Computed values

Formula & Symmetry & Case & Method & c-axis lattice thermal conductivity at room temperature from the Boltzmann transport equation with r2SCAN [W/mK] & expt. \\
\hline
LiAlGeO4 & Imma & temperature: 300 & r2SCAN & 25.04 & - \\
WO3 & P6 & temperature: 300 & r2SCAN & 9.10 & - \\
ZnIn2SnP4 & I-4 & temperature: 300 & r²SCAN+rVV10 & 38.30 & - \\
AlNbO4 & I4_1md & temperature: 300 & r2SCAN & 5.48 & AlNbO4 (C2/m): thermal conductivity 2 W/(m K) (polycrystal, 90.6% dense, 298 K, laser flash with DSC heat capacity) \\
In3SbTe3 & Cm & temperature: 300 & r²SCAN+rVV10 & 1.25 & - \\
Cs8HgTl4In6 & R3c & temperature: 300 & r²SCAN+rVV10 & 0.22 & - \\
ZrSn2O6 & P42/mnm & temperature: 300 & r2SCAN & 29.58 & - \\
InGaAl2Sb4 & I-4 & temperature: 300 & r²SCAN+rVV10 & 17.21 & - \\
MgZn3Sb4 & P2_1 & temperature: 300 & r2SCAN & 1.84 & - \\
MgZn2As2 & P-3m1 & temperature: 300 & r2SCAN & 1.84 & - \\
Mg3N2 & Ia-3 & temperature: 300 & r2SCAN & 14.47 & - \\